First-principles data

compound; symmetry; case; functional; remark; result; measured
Ta4CN; P312; -; PET-MAD-S 1.6 (machine-learned potential); -; lowest optical phonon at the zone centre (negative if imaginary) 81.34 cm⁻¹; -
GaIn2N3; P3m1; -4.5% biaxial strain in the (0001) plane; GFN1-xTB (tight binding); -; "energy relative to the unstrained cell 32.18 meV/atom; mean in-plane stress, positive in tension -7.678 GPa"; -
AlInCu; Amm2; +1.5% uniaxial strain along [100]; CHGNet 0.3.0 (machine-learned potential); doubtful: it relaxed to a cell whose proportions differ from the given one's by over 8%; "energy relative to the unstrained cell 0.318 meV/atom; uniaxial stress, positive in tension 0.385 GPa"; -
TiYS3; Pm-3m; -; PET-OMat-S (machine-learned potential); -; lowest optical phonon at the zone centre (negative if imaginary) -136.6 cm⁻¹; -
NbTiHfN3; I4mm; -; PBE; -; computed band gap 0.00 eV; -
Pb3Ag2; P-3m1; -; PBE+D3(BJ); -; bulk modulus 53 GPa; -
hexagonal GST-147; -; +2% biaxial strain in the (0001) plane, other dimensions held; rVV10; -; "mean distance to the nearest neighbour 3.103 Å; shortest distance from Sb to its first shell of neighbours 3.083 Å; longest distance from Sb to its first shell of neighbours 3.283 Å"; -
fluorite iridium oxide; Fm-3m; -; PBEsol; doubtful; volume 9.8 Å³/atom; IrO2 (P42/mnm): volume 10.68 Å³/atom (diffraction)
SnCeBa2O6; P4/mmm; -; PBEsol; doubtful; electron effective mass 8.36 m_e; -
Nb2Co3Ag; R-3m; -; MACE-MPA-0 (machine-learned potential); -; "shear modulus (Hill average) 53.99 GPa; Young's modulus (Hill average) 147.4 GPa; elastic constant C11 321.0 GPa; elastic constant C12 182.2 GPa; elastic constant C13 140.7 GPa; elastic constant C33 179.3 GPa"; -
Nb2CuAl; Pmmm; +1% biaxial strain in the (001) plane; r2SCAN; -; volume 15.9 Å³/atom; -
oP10-iron tetraboride; -; at 10 GPa; PBE; -; density of states within about 0.2 eV of the Fermi level 0.324 states/eV per atom; -
AlGaAsP; Cm; -; PBEsol; -; computed band gap 1.36 eV; -
CsCl-type SiRu; -; +1.6% biaxial strain in the (001) plane; r2SCAN; -; computed band gap 0.00 eV; unstrained SiRu (P213): band gap 0.26 eV (electrical transport)
Hf2Zr2S7Se; Cm; -; r2SCAN; -; hole mass (harmonic mean over directions) 0.508 m_e; -
CaBe3O8; R-3; -; SevenNet-l3i5 (machine-learned potential); -; formation energy -1.61 eV/atom; -
PbSnSTe; Cm; -; PBEsol; -; energy relative to the R3m order 0.686 meV/atom; -
L10 GaTi; P4/mmm; -; PBEsol; -; "density of states within about 0.2 eV of the Fermi level 0.702 states/eV per atom; mean Fermi velocity 4.234 10⁵ m/s"; -
CdKSb; P4/nmm; +1.5% uniaxial strain along [110], other dimensions held; AM05; -; "energy relative to the unstrained cell 0.687 meV/atom; uniaxial stress, positive in tension 0.600 GPa"; -
GaInCuO4; R3m; -; r2SCAN; -; magnetic moment 0.15 μB/atom; -
ordered Mg0.4Zn0.6O; Cm; +1% uniaxial strain along [100]; rigid-ion Morse (force field); -; "energy relative to the unstrained cell 0.519 meV/atom; uniaxial stress, positive in tension 1.415 GPa"; -
GaSbBN3; P3m1; -; LDA; doubtful; density of states within about 0.4 eV of the Fermi level 0.295 states/eV per atom; -
Zr2Hf2C3N; R-3m; -3.6% biaxial strain in the (0001) plane; PBEsol; -; "density of states within about 0.2 eV of the Fermi level 0.178 states/eV per atom; energy relative to the unstrained cell 58.84 meV/atom; mean in-plane stress, positive in tension -22.22 GPa"; -
aluminum niobate; I-4m2; -; PBEsol; -; bulk modulus 185 GPa; -
ilmenite-type magnesium metastannate; -; at 2.5 GPa; PBE+D3; -; volume 11.6 Å³/atom; -
MgSnN2; R3m; +3% uniaxial strain along [0001]; PBE; -; lowest optical phonon at the zone centre (negative if imaginary) 121.7 cm⁻¹; -
half-Heusler titanium cobalt antimonide; -; +2.4% uniaxial strain along [110]; LDA; -; "energy relative to the unstrained cell 5.755 meV/atom; uniaxial stress, positive in tension 4.646 GPa"; -
CdGeNP; P3m1; -; PET-OMat-S (machine-learned potential); -; "elastic constant C44 26.44 GPa; Poisson's ratio (Hill average) 0.292; longitudinal speed of sound in a polycrystal 4.922 km/s; transverse speed of sound in a polycrystal 2.666 km/s; elastic Debye temperature 333.3 K"; -
KRbAs2F12; P-1; +1.6% biaxial strain in the (001) plane; PBEsol; -; volume 15.5 Å³/atom; -
BiAs3Se2Te4; Imm2; -; PBEsol; -; volume 26.1 Å³/atom; -
TaRuPb2O6; Pmm2; -; PBE; -; magnetic moment 0.10 μB/atom; -
Pb2Si3C4Ge; R3m; on the lattice of Sn2Si3C4Ge; rev-vdW-DF2; -; "mean distance to the nearest neighbour 2.035 Å; mean distance from the Pb site to its first shell of neighbours 2.247 Å"; -